Computed values

DFT (PBE) run on Cl6 Fe1 Rb2 [I4/mmm] finished: max. atomic moment = 1.83 μB, μ_0M_s = 0.09 T, energy of the lowest non-ferromagnetic order relative to the ferromagnetic state = 3 meV per magnetic atom
DFT (r2SCAN) run on KAuBr2 [Pa-3] finished: formation enthalpy = -1.08 eV/atom
r2SCAN+U run on Cu1 F6 K2 Mn1 [P4/mbm] finished: calculated density = 3.69 g/cm³, signed distance to the hull of all other phases (positive above) = -6 meV atom⁻¹
DFT (r2SCAN) run on Cd5Zn3Se4S4 [P-4] finished: volume per atom = 24.7 Å³ per atom
DFT (r2SCAN) run on Cu1 In1 Lu1 [P-62m] finished: formation enthalpy = -0.46 eV/atom
hybrid DFT (HSE06) run on Ca1 Cu1 O2 [Cmcm] finished: electronic band gap at the HSE06 level = 3.52 eV; vs expt.: Ca1 Cu1 O2 (P4/mmm): band gap 1.5 eV
a learned potential, on a structure that the potential relaxed and DFT didn't run on Cs2 F4 O2 W1 [Imm2] finished: volume of the MLFF-optimized structure without DFT optimization = 20.62 Å³ per atom, E_f (MLIP energy and geometry, not DFT-relaxed) = -2.819 eV/atom, ML-potential decomposition energy (negative if stable, structure relaxed by the potential and not by DFT) = -64 meV atom⁻¹
r2SCAN+U run on F4 Li2 Mg1 [Imma] finished: volume per atom = 10.0 Å³ per atom
r2SCAN+rVV10 run on Nb1 O4 Tl1 [I4₁md] finished: rigidity modulus = 41 GPa, modulus of elasticity = 114 GPa
DFT (PBE) run on Cs2 O4 Sc1 Y1 [Cmc2₁] finished: formation enthalpy = -2.59 eV/atom
DFT (r2SCAN) run on YPd2 [Fd-3m] finished: calculated density = 8.95 g/cm³, signed distance to the hull of all other phases (positive above) = 99 meV atom⁻¹, cohesive energy of the solid = 4.91 eV/atom, N(EF) = 0.42 per eV per atom
r2SCAN+U run on Cs1 Ni1 O2 [P-1] finished: calculated density = 4.26 g/cm³
r2SCAN0 run on B2 F8 Li1 Na1 [P2₁/c] finished: computed bandgap = 12.01 eV
r2SCAN+rVV10 run on P-copper tungsten sulfide finished: calculated density = 4.85 g/cm³, signed distance to the hull of all other phases (positive above) = 41 meV atom⁻¹, cohesive energy of the solid = 4.65 eV/atom
r2SCAN+U run on Cu2 F8 Ti1 [P-1] finished: calculated density = 3.36 g/cm³
r2SCAN+U run on Cr1 O4 Re1 [C2/m] finished: max. atomic moment = 2.34 μB, μ_0M_s = 0.00 T, magnitude of the spin polarisation of the Fermi-level density of states = 0.0 %, energy of the lowest non-ferromagnetic order relative to the ferromagnetic state = -31 meV per magnetic atom; vs expt.: ordered moment 1.91 μB (for Cr, 2 K, neutron powder diffraction)